Mo2N (I41/amd), +0.75% uniaxial strain along [100] by PBEsol -> volume 11.8 Å³/atom [experiment: unstrained Mo2N (I41/amd): volume 11.76 Å³/atom (diffraction)]